r2SCAN+rVV10 gives a Ni atom occupying a Rh lattice site in a sheet of RhSbS3 (1 in 8) an energy of substitution of 0.3 eV.
DFT-PBEsol predicts that a (100) film of PdAg3 (about 12 Å thick ({0001} on the underlying hexagonal axes), with Zn for the outermost Ag) has a calculated band gap of 0.0 eV.
DFT-r2SCAN predicts that a neutral Cd vacancy in a sheet of CdI2 (36-atom cell) has an electron affinity of 6.7 eV.
DFT-r2SCAN gives Sb substituting for Si in MgPtSi (Pnma) (1 in 16) an energy of substitution of 0.8 eV.
DFT-PBEsol gives the (010) surface of Ca2ZrO4 (Pbam) (4.9 Å film) a calculated smallest valence-to-conduction band gap at the same k-point of 3.546 eV.
vdW-DF2 gives the YCuZn(10-10) surface (P-62m) (18.3 Å film) a work function φ of 3.6 eV.
PET-OMAD-S (machine-learned potential) gives fischesserite (Ag3AuSe2) an E_form of -0.1 eV/atom. As measured, Ag3AuSe2 (I4132) has a formation enthalpy of -77 kJ/mol (at 298 K, by galvanic cell measurements).
DFT-PBEsol predicts that a slab cut parallel to the (110) plane of MgYAuCu (about 7 Å thick) has a lattice constant a of 4.748 Å, a lattice parameter b of 6.715 Å, an average distance from each atom to its closest neighbor of 2.809 Å and a height difference Δz between the highest and lowest atoms of 4.869 Å.
DFT (LDA) predicts that the (110) surface of ScNbCo2 (P4/mmm) (4.3 Å film) has a work function φ of 3.5 eV.
DFT-r2SCAN gives Ba3Sr (P-6m2) an E_form of 0.0 eV/atom.
PBEsol+D3 gives a neutral S-on-Ga antisite defect (next to 1 Ga, 2 S and 1 Se) in a sheet of Ga2SeS (32-atom cell) (remark: doubtful) an ionisation energy of 5.5 eV.
DFT-PBEsol gives the (010) surface of Co2Pt6Ni (Fmmm) (5.6 Å film) a work function φ of 5.5 eV.
DFT (LDA) gives Pb2CdO2I2 (C2/m) (remark: doubtful) an electron effective mass m* of 0.42 m_0.
GAM gives a nanosheet of nickel phosphorus triselenide (C2/m) (1 layer) (remark: not the ground state) a density of states N(E) averaged over approximately EF ± 0.2 eV of 0.455 states/eV per atom, a DOS spin polarization near EF of -2.43 % and a largest local spin magnetic moment μ_spin of 1.060 μB.
DFT-r2SCAN predicts that a neutral interstitial O atom in SrAu4Sb (F-43m) (24-atom cell) has a max. displacement of host atoms of 0.494 Å.
DFT-HSE06 predicts that Rb2Cd2SSe2 (C2/m) has a calculated largest energy gap near the Fermi level of 2.265 eV and a calculated energy of the lowest unoccupied state relative to the highest occupied state of 2.265 eV.